Simulation summary

We ran r²SCAN on Sc2Ag (I4/mmm, No. 139) and found that its reflectance at 589 nm is 53.13 %, its refractive index at 589 nm is 1.916, its extinction coefficient at 589 nm is 2.802, its refractive index at 193 nm is 1.872 and its extinction coefficient at 193 nm is 1.633.

We ran rev-vdW-DF2 on YPd2Al3 (P6/mmm, No. 191) and found that its formation energy is -0.9 eV/atom.

When ScCu5Sb (P4/mmm) is calculated with PET-MAD-S 1.6 (machine-learned potential), the volume is 16 Å³/atom.

We ran rVV10 on C24H18N6 (P-1, No. 2) (remark: doubtful: the gap is so narrow that the bands may be crossed or inverted) and found that its calculated smallest direct gap is 0.171 eV.

When Y2ZrCu6 (P6/mmm, No. 191) is calculated with r²SCAN, the density of states within about 0.2 eV of the Fermi level is 0.660 states/eV per atom.

We ran PET-OMat-S (machine-learned potential) on Lu3CAs (Cmcm, No. 63) and found that its lowest optical phonon at the zone centre (negative if imaginary) is 58.62 cm⁻¹.

We ran PBEsol on Ag2NiSn (P4/nmm, No. 129) and found that its lattice constant a is 4.154 Å, its lattice constant c is 7.482 Å, its density is 10.11 g/cm³ and its mean distance to the nearest neighbour is 2.698 Å.

We ran r2SCAN+rVV10 on SnMoSe4 (C2/m, No. 12) and found that its density is 5.978 g/cm³, its mean distance to the nearest neighbour is 2.571 Å, its lattice constant a is 12.38 Å, its β of the conventional cell is 100.2 ° and its mean distance from the Mo site to its 6 nearest neighbours is 2.555 Å.

We ran PET-OMAD-S+D3(BJ) (machine-learned potential) on C12H24As2Te2 (P-1, No. 2) and found that its formation energy is 0.0 eV/atom.

When Ta2NbSe4 (Pm, No. 6) (same cell size and shape as Ta2NbTe4) is calculated with PBEsol, the density of states within about 0.4 eV of the Fermi level is 0.524 states/eV per atom.

We ran PBEsol on CoPt6Sn (P4/mmm, No. 123) (-1% biaxial strain parallel to (001)) and found that its strain normal to the (001) plane is 1.303 %.

When Rb2CoF6 (Fm-3m, No. 225) is calculated with PBEsol (remark: doubtful), the volume is 16 Å³/atom. When it is measured, the volume is 16.82 Å³/atom (diffraction).

We ran PBEsol on ordered Cd0.25Zn0.75Te (I-42m, No. 121) and found that its elastic constant C33 is 65.95 GPa, its elastic constant C44 is 28.13 GPa, its Poisson's ratio (Hill average) is 0.310, its longitudinal speed of sound in a polycrystal is 3.624 km/s, its transverse speed of sound in a polycrystal is 1.903 km/s and its elastic Debye temperature is 205.2 K.

When Cu3In2Bi (Amm2, No. 38) is calculated with PET-OMAD-S (machine-learned potential), the formation energy is 0.2 eV/atom.

We ran PBEsol on ZnMnF6 (P312) and found that its volume is 11 Å³/atom.

When In3Ga2N4As (I-4m2, No. 119) is calculated with PET-OMat-S (machine-learned potential), the formation energy is 0.0 eV/atom.

We ran M08-HX on Si2N2O (Cmc21, No. 36) (shear strain of +1.2% between the [100] and [001] directions) and found that its calculated band gap is 8.3 eV.

We ran SCAN0 on Ba2PbMnO6 (P-3m1, No. 164) (UUD spin structure) (remark: doubtful) and found that its energy relative to the parallel start is -7.499 meV per Mn atom.

When LiZnCdGaSe4 (I-4, No. 82) (+2.25% biaxial strain parallel to (110)) is calculated with HSE06, the lattice constant c is 11.56 Å, the density is 4.670 g/cm³, the mean distance to the nearest neighbour is 2.486 Å, the shortest distance from Li to its first shell of neighbours is 2.571 Å, the longest distance from Li to its first shell of neighbours is 2.613 Å and the strain normal to the (110) plane is -1.736 %.

When Cr2As (Fm-3m) is calculated with PBEsol (remark: not the ground state), the density of states within about 0.4 eV of the Fermi level is 1.316 states/eV per atom, the spin polarisation near the Fermi level is 47.45 %, the highest zone-centre vibration of the computed cell is 319.6 cm⁻¹ and the largest spin moment on one atom is 1.876 μB. When Cr2As (P4/nmm) is measured, the ordered moment is 0.4 μB (for Cr, neutron diffraction).

We ran PET-OMAD-S (machine-learned potential) on MoGa2 (P6222) and found that its formation energy is 0.0 eV/atom.

We ran PET-OMat-S (machine-learned potential) on SrTa4O11 (P6322, No. 182) (at p = 16 GPa) and found that its volume is 12 Å³/atom. In experiments on SrTa4O11 (P6322) at ambient pressure, the volume is 13.05 Å³/atom (295 K, diffraction).

When TaCo2Al (Fm-3m) is calculated with PBEsol+SOC, the density of states within about 0.2 eV of the Fermi level is 0.476 states/eV per atom, the largest spin moment on one atom is 0.962 μB and the largest orbital moment on one atom, in size is 0.054 μB. Measurements on it find an ordered moment of 0.75 μB (for Co).

We ran PBEsol on Ta2CuCS2 (P3m1, No. 156) and found that its density of states within about 0.2 eV of the Fermi level is 0.247 states/eV per atom, its shear modulus (Hill average) is 81.36 GPa, its Young's modulus (Hill average) is 211.9 GPa, its elastic constant C11 is 283.1 GPa, its elastic constant C12 is 94.59 GPa and its elastic constant C13 is 135.6 GPa.